DFT results

Within MGGAC, the Al2 As1 In1 P2 (10-10) surface in P6_3mc (6.9 Å film) is found to have a calculated Eg^dir of 1.964 eV.
the Ga2 Ge1 Mg1 N4 (100) surface in I-42m (11.4 Å film) was studied in PBEsol+D3 (remark: doubtful: the gap is so narrow that the bands may be crossed or inverted), where its calculated Eg^dir equals 0.148 eV.
Within HSE06, the (11-20) surface of CsRbO in R3m (8.2 Å film) is found to have a calculated Eg^dir of 1.458 eV.
the Ca2 O7 V2 (110) surface in C2/m (5.6 Å film) was studied in GW (G0W0 from PBE), where its calculated Eg^dir equals 6.863 eV. Experiment gives bulk Ca2 O7 V2 (P-1) a band gap of 2.67 eV (powder, UV-visible absorption edge).